Crystal & Symmetry & System & measured & Functional & Remark & Volume [Å^3/atom] \\
\hline
GaHf₄O₈ & F4̄3m & - & - & DFT (PBEsol) & - & 15 \\
PbSrBa & P4/nmm & - & - & PET-OMat-S (machine-learned potential) & - & 45 \\
Al₃Ti₉C₂N & P3̄m1 & -1.2% biaxial strain parallel to (101̄0) & - & MACE-MPA-0 (machine-learned potential) & - & 14 \\
Kr (krypton) & Fm3̄m & under 1 GPa & - & PET-OMat-S+D3(BJ) (machine-learned potential) & - & 42 \\
IrTaGe & P4̄3m & - & - & PET-MAD-S 1.6 (machine-learned potential) & - & 19 \\
SnInNi₃S₂ & R3̄m & -0.75% biaxial strain parallel to (0001) & - & hybrid DFT (HSE06) & - & 16 \\
Sc₂CdCs₄Cl₁₂ & R3̄m & - & - & DFT (r2SCAN) & - & 30 \\
ZrNi5Ag2 & I4/mmm & - & - & EAM (force field) & - & 14 \\
TlH₂N & P2₁/m & +1.5% biaxial strain parallel to (001) & - & r²SCAN+rVV10 & doubtful: a label or description may not fit the structure that was computed & 13 \\
C₂₄H₁₅F₆O₈NS₈ & P1̄ & - & - & r²SCAN+D3(BJ) & - & 10 \\
NaFeF₃ (sodium iron trifluoride) & Cmcm & -1% strain applied along the [010] axis & unstrained NaFeF3 (Cmcm): volume 11.95 Å³/atom (300 K, diffraction) & DFT-LDA & - & 11 \\
Mg2Sc2Co & I4/mmm & at 2 GPa & - & DFT-LDA & - & 18 \\
MnCuO₂ & P1̄ & +1% strain applied along the [100] axis & unstrained MnCuO2 (C2/m): volume 11.38 Å³/atom (diffraction) & hybrid DFT (HSE06) & - & 12 \\
ZrNbSi₂Bi₂ & P4mm & +2.4% strain applied along the [001] axis & - & DFT (PBEsol) & - & 20 \\
pyrite-type platinum pernitride & - & -1.6% biaxial strain parallel to (001) & - & DFT (PBEsol) & - & 9 \\
CaNiF6 & R-3 & +1.2% biaxial strain in the (11-20) plane & - & hybrid DFT (HSE06) & - & 14 \\
ScB3N4 & Cm & - & - & rev-vdW-DF2 & - & 9 \\
BiVO₄ (bismuth vanadate) & Cmcm & - & BiVO4 (Pbcn): volume 13.44 Å³/atom (diffraction) & SCAN & - & 16 \\
AuAlNb₆ & Pm3̄ & - & - & DFT (PBEsol) & - & 17 \\
IrY₃ & Cmcm & under 6 GPa & - & DFT (r2SCAN) & - & 25 \\
NaSbS₂ (sodium antimony disulfide) & C2/m & - & NaSbS2 (P-1): volume 23.95 Å³/atom (diffraction) & DFT (PBEsol) & - & 22 \\
GeAs₂Te₄ & R3̄m & -1% strain applied along the [112̄0] axis & - & rev-vdW-DF2 & - & 28 \\
InNaSbH & P6₃mc & - & - & hybrid DFT (HSE06) & - & 25 \\
Nb₃Ti₃Ge₄ & Amm2 & -2% biaxial strain parallel to (001) & - & BEEF-vdW & - & 16 \\